Calculated properties

Crystal, Symmetry, Case, Theory, Remark, Result, expt.
orthorhombic MoPd2, Immm, -, LAK, -, density of electronic states g(E) within roughly 0.2 eV on either side of the Fermi level 0.641 states/eV per atom; mean Fermi velocity ⟨vF⟩ 4.893 10⁵ m/s, -
monoclinic CaCdPt2Y, C2, -, DFT (PBEsol), -, density of electronic states g(E) within roughly 0.4 eV on either side of the Fermi level 0.468 states/eV per atom; max. Γ phonon freq. (computed cell) 231.0 cm^-1; formation energy referenced to the Immm phases of Ca2Pt2Cd and Y2Pt2Cd 0.226 meV atom⁻¹, -
NiAs-type AuSn, -, +0.5% strain applied along the [0001] axis, HSE12, -, volume per atom 22.9 Å^3/atom, unstrained AuSn (P63/mmc): volume = 22.35 Å³/atom (diffraction)
tetragonal Au2GaTi3, P4/mmm, -, PET-OMAD-S (machine-learned potential), -, K0 135 GPa, -
hexagonal NaPSr, P-62m, same cell size and shape as NaBaP, DFT (PBEsol), -, average nearest-neighbor distance ⟨dNN⟩ 3.086 Å; average Sr-site bond length (15 nearest neighbors) 3.642 Å, -
tetragonal CuMoTi, P4/nmm, "under biaxial strain of +1.5% in the (100) plane, other dimensions fixed", DFT (r2SCAN), -, electron-phonon coupling constant λ 0.268; electron MFP at 300 K 9.407 nm, -
cubic AlInNiPd, F-43m, -, SOGGA11, -, formation enthalpy -0.45 eV/atom, -
monoclinic CdGa4O8Zn, C2/m, under +3.6% shear between [001] and [010], DFT (r2SCAN), -, strain energy 2.379 meV atom⁻¹; shear stress σs 1.956 GPa, -
monoclinic Br4Cl2CsLiTe, C2, -, DFT (r2SCAN), -, volume per atom 37.1 Å^3/atom, -
tetragonal Nb2Pt3Zn, P4/mmm, -, r2SCAN+SOC, -, volume per atom 15.5 Å^3/atom, -
NiAgGaAl, F-43m, -, DFT (PBEsol), without LO-TO splitting, highest Γ-point phonon frequency 248 cm^-1, -
tetragonal CsHgNaSe2, I-4m2, -, mBJ, -, electron band mass 0.27 m₀, -
ZnPbAs2, R3m, -, PET-OMat-S (machine-learned potential), without LO-TO splitting, highest Γ-point phonon frequency 208 cm^-1, -
monoclinic B2BaCdO5, C2, same cell size and shape as BaMgB2O5, DFT (PBEsol), without LO-TO splitting, highest Γ-point phonon frequency 1324 cm^-1, -
cubic MoNbTa2, Fm-3m, -, DFT (PBEsol), without LO-TO splitting, highest Γ-point phonon frequency 218 cm^-1, -
Cu2HgSnTe4, I-42m, -, DFT (r2SCAN), doubtful, "κl,avg (300 K) 2.487 W/mK; lattice thermal conductivity perpendicular to the c axis at 300 K 2.681 W/mK; average lattice thermal conductivity of the isotopically pure crystal at 300 K 2.508 W/mK", "thermal conductivity = 1.1 W/(m K) (295 K, less the electrons' part, lattice part)"
RbKAuP, P21/m, -, r2SCAN+D4, doubtful: it includes the strain energy of another functional's geometry, formation enthalpy -0.55 eV/atom, -
tetragonal Al2LaMg6, P4/mmm, -, vdW-DF-cx, -, calculated band gap Eg 0.00 eV, -
Cu2CdVS2Se2, Fmm2, on the lattice of Cu2CdSnS2Se2, DFT (PBEsol), -, density of electronic states g(E) within roughly 0.2 eV on either side of the Fermi level 0.401 states/eV per atom; near-EF spin polarization 99.90 %; largest atomic spin magnetic moment 1.092 Bohr magnetons, -
double perovskite Ba2ScTaO6, Fm-3m, -, TPSS, -, calculated band gap Eg 3.19 eV, "band gap = 4.66 eV (powder, diffuse reflectance)"
AgPbInS3, Cm, -, PET-OMat-S (machine-learned potential), -, minimum optical phonon frequency ω_min at the Γ point (imaginary modes negative) 31.21 cm^-1, -
tetragonal FeGa2Se4, I-4, -, PET-OMat-S (machine-learned potential), without LO-TO splitting, highest Γ-point phonon frequency 234 cm^-1, -
PtAu3, P4/mmm, on the lattice of NiAu3, DFT (PBEsol), -, calculated band gap Eg 0.00 eV, -
orthorhombic AuF4Rh, Cmmm, -, HSE06+D3(BJ), -, calculated lowest direct band-gap energy E_dir 1.806 eV, -